First-principles data

Y3In3USe8 (R-3m) by r2SCAN+rVV10 => mean Bader charge (Y) 1.94 e, mean Bader charge (In) 0.66 e, mean Bader charge (U) 1.96 e, mean Bader charge (Se) -1.22 e
C7H5BrClNO2 (P1) by r2SCAN+rVV10 => volume 12 Å³ per atom; vs observed: volume = 12.95 Å³/atom (298 K, diffraction)
C6H18CaN2O7 (C2/c) by r2SCAN+rVV10 => electrons per atom (filled shells, H 1s) 0.5, band centre from the valence band top (filled shells, H 1s) -5.20 eV
Gd2VO4(AsO4) (I-4m2) by r2SCAN => formation energy -2.9 eV per atom
NbPd3 (P63/mmc) by r2SCAN => field gradient Vzz (Nb) -7.72 ×10²¹ V/m², field gradient's asymmetry (Nb) 0.00, quadrupole coupling size (Nb) 59.7 MHz, highest NQR line (Nb) 9.95 MHz, field gradient Vzz (Pd) 7.30 ×10²¹ V/m², field gradient's asymmetry (Pd) 0.00
KCoTaS3 (P21/m) by r2SCAN => mean Bader basin volume (K) 20.4 Å³, mean Bader basin volume (Co) 11.5 Å³, mean Bader basin volume (Ta) 12.4 Å³, mean Bader basin volume (S) 25.7 Å³
La2TiPt4Sn3 (P-4m2) by r2SCAN => states at the Fermi level 0.60 per eV per atom
MoZnAl2 (I-4m2) by r2SCAN => elastic constant (C11) 268 GPa, elastic constant (C12) 131 GPa, elastic constant (C13) 66.8 GPa, elastic constant (C33) 304 GPa, elastic constant (C44) 115 GPa, elastic constant (C66) 157 GPa